First-principles data

crystal	symmetry	experiment	theory	remark	result
ZnAlSbTe	Pmm2	-	r2SCAN+rVV10	-	net magnetization 0.00 μB/atom
thulium oxide Tm2O3	R-3c	Tm2O3 (Ia-3): band gap 5.48 eV (optical spectra)	DD-r2SCANH	4f levels left out	calculated band gap 7.29 eV